Computed values

crystal, symmetry, system, method, result, observed
Ba2SrTi3O9, P4mm, -, LDA, lattice constant a 3.911 Å; lattice constant c 11.78 Å, -
ZnSiN2, #156, "In_{Si} center, with 11.1% indium and -0.75% equibiaxial strain parallel to (0001) in the ordered crystal's frame", PBEsol, lattice constant a 3.021 Å; lattice constant c 5.285 Å; mean distance from the doped site to its 4 nearest neighbours 2.139 Å; change in volume per atom 1.094 %, -
HfZr4O10, #139, "Y_{Zr} center (site 1 of 2), doped with 12.5% yttrium", PBEsol, lattice constant a 3.592 Å; lattice constant c 25.48 Å; mean distance from the doped site to its 8 nearest neighbours 2.273 Å; change in volume per atom 1.639 %, -
rhombohedral Bi, -, -, PBEsol, lattice constant a 4.526 Å; lattice constant c 11.64 Å; density 10.08 g/cm³; mean distance to the nearest neighbour 3.079 Å; shortest distance between two atoms 3.079 Å, "a = 4.546, c = 11.862 Å (rhombohedral layered (hexagonal setting), single crystal, 300 K, X-ray diffraction), density = 9.8 g/cm³ (A7, 293 K)"
TiMo, #65, -, PBE, lattice constant a 3.174 Å; lattice constant b 4.667 Å; lattice constant c 4.305 Å; density 7.489 g/cm³; mean distance to the nearest neighbour 2.674 Å; shortest distance between two atoms 2.674 Å, -
La4HfZr3O14, #166, -, r²SCAN, lattice constant a 7.638 Å; lattice constant c 18.72 Å, -
CuFeI4, #10, -, rev-vdW-DF2, lattice constant a 6.600 Å; lattice constant b 3.880 Å; lattice constant c 7.088 Å; density 5.738 g/cm³; mean distance to the nearest neighbour 2.737 Å; β of the conventional cell 91.62 °, -
SnGeS4, #10, -, PBE+D3(BJ), lattice constant a 5.769 Å; lattice constant b 3.541 Å; lattice constant c 6.154 Å; density 4.221 g/cm³; mean distance to the nearest neighbour 2.463 Å; β of the conventional cell 90.18 °, -